Within PBEsol-1/2, cadmium telluromolybdate (P-42_1m, no. 113) (r2SCAN+rVV10 optimized structure) is found to have a calculated direct band gap of 3.80 eV. Measurements on it find a band gap of 3.59 eV (tetragonal).
ferruccite (NaBF4) (Cmcm) was studied in r²SCAN, where its calculated direct band gap equals 9.35 eV.
Within GGA-PBEsol, lanthanum copper oxytelluride (P4/nmm, no. 129) is found to have a calculated direct band gap of 1.06 eV. Experimentally, it has a band gap of 2.3 eV (ZrCuSiAs type, direct).
Within r2SCAN0, cubic barium fluoride is found to have a calculated direct band gap of 10.02 eV. Measurements on it find a smallest direct gap of 11.0 eV (far-UV reflectance).
the lead manganese oxide Pb2MnO4 (P-42_1c, no. 114) was studied in rVV10, where its calculated direct band gap equals 1.43 eV.
mercuric sulfate (Pmn2_1, no. 31) was studied in HSE06+D3, where its calculated direct band gap equals 3.87 eV.
spinel iron orthogermanate (DFT+U geometry obtained with the r2SCAN functional) was studied in PBE0, where its calculated direct band gap equals 2.91 eV. When it is measured, the optical gap is 2.3 eV (spinel, single crystal, approximate, optical absorption edge).
Within HSEsol, chalcopyrite cadmium tin arsenide is found to have a calculated direct band gap of 0.25 eV. Experimentally, CdSnAs2 (I-42d) has a band gap of 0.26 eV (chalcopyrite).
Within HSE06+D3, gadolinium cuprate (I4/mmm, no. 139) is found to have a calculated direct band gap of 3.07 eV.
the strontium magnesium tin selenide SrMgSnSe4 (Fdd2, no. 43) (r2SCAN+rVV10 optimized structure) was studied in B3LYP, where its calculated direct band gap equals 3.18 eV.
the silver telluride AgTe (Pnma, no. 62) (r2SCAN+rVV10 optimized structure) was studied in G0W0@r2SCAN, plus r2SCAN's shift by spin-orbit coupling, where its calculated direct band gap equals 0.72 eV. As measured, AgTe (Pnma) has a band gap of 0.73 eV (orthorhombic).
Within HSE, cesium hydroxide (Cmc2_1, no. 36) is found to have a calculated direct band gap of 5.26 eV.
Bi4GeTe7 (P-3m1, no. 164) was studied in r2SCAN+D3, where its calculated direct band gap equals 0.82 eV. In the lab, it shows a band gap of 0.22 eV (0 K).
chalcopyrite copper aluminum diselenide (r²SCAN-relaxed geometry) was studied in PBEsol-1/2, where its calculated direct band gap equals 2.27 eV. As measured, CuAlSe2 (I-42d) has a band gap of 2.67 eV (chalcopyrite).
vanadyl molybdate (P4/n, no. 85) (using the Hubbard-U-corrected r2SCAN-rVV10 structure) was studied in HSE, where its calculated direct band gap equals 3.17 eV. Experiment gives VMoO5 (P4/n) an optical gap of 0.9 eV (direct allowed extrapolation, lower of two edges, photoacoustic spectroscopy).
Within LAK, gamma-cesium lead iodide (r2SCAN+rVV10 optimized structure) is found to have a calculated direct band gap of 2.23 eV.